DFT-PBEsol gives In₈Ge₃ [C2/m] (+2.4% (001) biaxial strain) an average in-plane normal stress (+ tensile, − compressive) of 0.295 GPa. MACE-MPA-0 (machine-learned potential) gives Ca₄ZnSe₅ [R3̄m] a Voigt–Reuss–Hill shear modulus of 14.11 GPa, a Young's modulus E in the Hill approximation of 38.69 GPa, an elastic modulus C11 of 70.58 GPa, an elastic modulus C12 of 46.47 GPa, an elastic modulus C13 of 31.89 GPa and an elastic modulus C33 of 90.05 GPa. DFT-HSE06 predicts that ZnTlN₃O₆ [R3] (remark: doubtful) has a conduction-band effective mass of 3.10 m0. PET-MAD-S 1.6 (machine-learned potential) predicts that Ir₃Rh₃Pt₂Al₈ [Fmm2] (Fmm2 site ordering, fraction of unlike pairs = 57%) (remark: doubtful: it relaxed to a cell whose proportions differ from the given one's by over 8%) has a ΔHf of -1.07 eV atom⁻¹. vdW-DF-cx gives silver tetracyanoborate [P4̄3m] (external pressure of 6 GPa) (remark: doubtful) a conduction-band effective mass of 2.98 m0. DFT-r2SCAN predicts that Ag₂SiSeTe₂ [Cmc2₁] (-0.8% (100) biaxial strain) has a harmonic mean of the directional hole effective masses of 0.582 m0, an energy relative to the unstrained structure of 0.698 meV atom⁻¹ and an average in-plane normal stress (+ tensile, − compressive) of -0.480 GPa. DFT-PBEsol predicts that ZrMnGe [P6̄2m] (in the TaMnGe lattice) has a DOS near EF (about ±0.2 eV) of 0.896 states/eV per atom, a spin polarisation of the electronic states near the Fermi level of -58.29 % and a maximum local spin moment of 1.068 Bohr magnetons. DFT-r2SCAN predicts that Mg₃MoN₃ [Cmcm] has a DOS near EF (about ±0.4 eV) of 0.087 states/eV per atom. DFT-PBEsol predicts that KBe₂BO₃F₂ [R32] (initial structure: C2) has an E − E(R3̄c) of 0.00 meV atom⁻¹. OFR2 predicts that Pd₃Sn [Fm3̄m] has a volume of 15.8 Å^3/atom. In experiments on Pd3Sn (Pm-3m), the volume is 15.61 Å³/atom (diffraction). DFT-PBEsol predicts that NbCo₃Si₅ [I4̄m2] has a ΔHf of -0.55 eV atom⁻¹. DFT-PBEsol predicts that PbPtO₄ [P2/m] has a Debye characteristic temperature from elastic data of 342.7 K. DFT-PBEsol predicts that SrMgCoGa₂ [P4/mmm] (moments aligned ferromagnetically) has a net spin moment of 0.00 μ_B/atom. BEEF-vdW gives Ca₂Au₂Cu₃ [C2/m] (uniaxial strain ε = +2.4% along [001]) a DOS near EF (about ±0.2 eV) of 0.316 states/eV per atom. mBJ predicts that Ge₂Sb₂Se₅ [Cm] (+1.5% [100] uniaxial strain, lateral dimensions fixed) (remark: doubtful: the cells may differ in a second way, such as a distortion that only some of them made, so their differences needn't come from the stated change) has a calculated lowest direct bandgap of 0.244 eV. DFT-PBEsol gives LuCoC₂ [P4/nmm] a lowest optical-branch frequency at the BZ center (negative for an imaginary mode) of 94.16 cm^-1. DFT-HSE06 predicts that Mo₂Cu₃ [P4/nmm] has a DOS near EF (about ±0.2 eV) of 0.470 states/eV per atom. DFT-r2SCAN predicts that MnRh₂WO₈ [Cmmm] (-3.6% (100) biaxial strain) has a net spin moment of 0.27 μ_B/atom. DFT-HSE06 predicts that Sn6Ge5C [P3m1] has a DOS near EF (about ±0.4 eV) of 0.178 states/eV per atom. DFT-r2SCAN gives YMnNi4 [F-43m] a ΔHf of -0.33 eV atom⁻¹. evGW0@r2SCAN predicts that InGaAlSb3 [Cm] (-1.5% uniaxial strain along [001]) (remark: doubtful: the k-mesh, or the interpolation on it, may be too coarse) has a calculated lowest direct bandgap of 1.200 eV. SevenNet-l3i5 (machine-learned potential) gives IrCoSi [P4/nmm] a lowest optical-branch frequency at the BZ center (negative for an imaginary mode) of 73.54 cm^-1. AM05 gives Ca6W2N6O [R-3] (at 3 GPa) a conduction-band effective mass of 1.37 m0. DFT-PBEsol predicts that CrHf₂Pd [Fm3̄m] has a Poisson's ratio (Hill) of 0.342, a polycrystalline longitudinal sound velocity of 4.393 km/s, a transverse elastic wave velocity in the polycrystal of 2.151 km/s and a Debye characteristic temperature from elastic data of 282.4 K.